Formula & Symmetry & Case & Theory & Result & measured \\
\hline
TaIrGe & F-43m & Pt substituting for Ir, 1 in 8 & revTPSS & calculated largest eigenvalue gap in the neighborhood of the Fermi level 0.951 eV; calculated E$_{gap}$ (HOMO-LUMO) 0.000 eV & undoped TaIrGe (cubic half-Heusler (LiAlSi-type), F-43m): band gap 1.64 eV (ceramic, 300 K, UV-vis diffuse reflectance) \\
AgW$_{5}$(010) surface & Cmmm & thickness t = 13.9 Å & r²SCAN+SOC & DOS within ~0.2 eV of E$_{F}$ 0.830 states/eV per atom & - \\
IrCuS$_{2}$(100) surface & P2$_{1}$/m & thickness t = 11.8 Å & PBEsol & electron affinity 4.56 eV & - \\
Ni$_{2}$TiZrGe$_{2}$ & P-4m2 & - & HSE06 & D$_{calc}$ 7.090 g/cm^3; average nearest-neighbour interatomic distance 2.469 Å; Ti–neighbour distance averaged over the 4 closest atoms 2.443 Å; Zr–neighbour distance averaged over the 4 closest atoms 2.520 Å & - \\
SrB$_2$PtO$_6$ & R-3 & Zn-on-B substitution, 1 in 8 & r2SCAN & net magnetic moment of the simulation cell (spin only) 1 μB; maximum local spin moment 0.167 μB & - \\
Pt$_{5}$RhTa$_{6}$(001) surface & Immm & thickness t = 11.8 Å & PBEsol & surface energy σ 2.88 J/m^2 & - \\
CdBaOS(11-20) surface & P6$_{3}$mc & thickness t = 4.2 Å & HSE06 & average nearest-neighbour interatomic distance 2.231 Å; slab thickness between the outermost nuclei 2.219 Å; minimum distance between any two atoms 2.050 Å & - \\
La2Zr2O5Te2 & I4/mmm & (101) surface, 12.2 Å film & N12 & electron affinity 2.25 eV & - \\
GaIrSc(100) surface & Pnma & thickness t = 6.3 Å & optB86b-vdW & work function φ 3.36 eV & - \\
wurtz-kesterite copper zinc silicon sulfide & - & point defect $\mathrm{Pb_{Cu}}$ (site 2 of 2), 1-in-8 replacement & PBEsol & calculated largest eigenvalue gap in the neighborhood of the Fermi level 1.131 eV; calculated E$_{gap}$ (HOMO-LUMO) 0.000 eV & undoped Cu2ZnSiS4 (wurtz-stannite, Pmn21): band gap 2.99 eV (indirect, E perpendicular to c, extrapolated to 0 K) \\
TcSrO$_{3}$(100) surface & C2/m & thickness t = 6.1 Å & MACE-MPA-0 (machine-learned potential) & surface energy σ 0.59 J/m^2 & - \\
GeS2 & I-42d & Li substituting for Ge, 1 in 10 & r2SCAN & lattice parameter a 5.513 Å; c lattice constant 9.379 Å; mean dopant-site bond length (CN = 4) 2.420 Å; atomic volume change ΔΩ/Ω$_{0}$ -1.520 % & - \\